* BaPdZn2 (space group R3m): r2SCAN meta-GGA atomic volume 24 Å³/atom
* InRuSc₂ (space group P4/mmm): PET-OMat-S (machine-learned potential) atomic volume 20 Å³/atom; vs experimental value: volume 19.23 Å³/atom (293 K, diffraction)